formula & space group & system & functional & result & observed \\
\hline
HfZr2Pd & P4mm & - & DFT-r2SCAN & compression modulus 119 GPa & - \\
lanthanum nickel phosphide LaNiP & P63/mmc & - & DFT-r2SCAN & formation energy per atom -1.28 eV/atom & - \\
magnesium zinc titanium oxide MgZn3Ti4O12 & R3 & - & DFT-r2SCAN & formation energy per atom -2.78 eV/atom & - \\
titanium indium carbide Ti5In2C3 & R-3m & - & DFT-PBEsol & formation energy per atom -0.80 eV/atom & - \\
NiSi5P4 & I-4 & - & r2SCAN with the gap of HSE06, with independent particles & k_film(365 nm) 2.53; film n at 365 nm 3.50 & - \\
intermetallic NiCu3 & Pm-3m & - & linear response in r2SCAN & electron-phonon coupling constant λ 0.10 & - \\
copper scandium telluride CuScTe2 & P3m1 & temperature: 900, bands: hse06, carriers: electrons, doping: 19 & AMSET without the carriers' screening of phonons (r2SCAN's bands fitted to HSE06's, with spin-orbit coupling) & electron mobility at 900 K (AMSET) 11 cm2/V·s; AMSET electron mobility along the second-best axis at 900 K 15 cm2/V·s; polar optical phonon (POP) fraction of intrinsic electron scattering at 900 K 91 %; Fröhlich scattering rate for electrons in the pristine material at 900 K 172.2 per ps; AMSET-calculated mobility at 900 K for an electron concentration of 10¹⁹ cm⁻³ 11 cm2/V·s; electrical conductivity at an electron concentration of 10¹⁹ cm⁻³ and 900 K (AMSET) 19 S/cm & - \\
strontium iridium oxide SrIr2O6 & C2/m & (001) slab & DFT-r2SCAN & E_vac − EF 3.02 eV & - \\
Ir3Te4 & R-3m & - & rev-vdW-DF2 & atomic volume 23.4 Å3/atom & - \\
vanadium cobalt silicide VCoSi & P-62m & - & DFT-r2SCAN & total magnetic moment per atom 0.46 μB per atom & - \\
intermetallic HfAl3 & P4/mmm & - & the Boltzmann equation for a metal (r2SCAN, scaled by Ziman's formula, with PBEsol's spin-orbit correction) & ρph(77 K) from Ziman's formula (r2SCAN, with any SOC correction) 1.85 μΩ cm & - \\
magnesium nickel hydride MgNi4H4 & I4/m & spin-orbit: if heavy & anisotropic Eliashberg theory in r2SCAN & Tc (anisotropic Eliashberg, r2SCAN, any SOC correction included) 0.0 K & - \\
cinnabar CdTe & P3121 & - & HSE06+D3 & calculated bandgap energy 1.06 eV & CdTe (F-43m): band gap 1.51 eV (single crystal, 300 K, optical absorption) \\
Ga3AlGeTe4 & P1 & - & r2SCANh & static k value 11.8 & - \\
intermetallic W2ReTc(110) surface & Fm-3m & - & DFT-PBEsol & E_vac − EF 4.96 eV & - \\
zinc blende BeTe & - & - & G0W0 with spin-orbit coupling & calculated bandgap energy 2.93 eV & band gap 2.8 eV \\
copper palladium oxide CuPdO2 & Pmna & start: r²SCAN & spin-polarised G0W0 from r2SCAN (with r2SCAN+U's spin-orbit coupling added) & QP gap Eg (G0W0/r2SCAN, with spin-orbit interaction) 1.71 eV; CBM spin splitting (G0W0+SOC, r²SCAN starting point) 0.00 eV; onset of unoccupied d states measured from the conduction band bottom (G0W0+SOC, r2SCAN starting point) 0.00 eV & - \\
Ag2CdSiTe4 & I-4 & (110) surface & DFT-r2SCAN & surface energy 0.38 J/m² & - \\
Mg3In2B2 & P-6m2 & - & DFT-r2SCAN & mass per unit volume 4.57 g/cm³; cohesive energy 3.30 eV/atom; total density of states (TDOS) at EF 0.258 per eV per atom & - \\
InSbTe & Pnma & - & rev-vdW-DF2 & mass per unit volume 6.02 g/cm³; ΔE vs. competing phases 0 meV/atom & - \\
intermetallic Pd3CuZn5(0001) surface & P-31m & - & DFT-r2SCAN & E_vac − EF 4.41 eV & - \\
NbV3O4(PO4)4 & I4 & - & r2SCAN+U & compression modulus 46 GPa & - \\
intermetallic MoIrGa & F-43m & - & r2SCAN+rVV10 & formation energy per atom -0.28 eV/atom & - \\
hafnium nickel germanide HfNiGe & F-43m & - & r2SCAN+rVV10 & compression modulus 161 GPa & - \\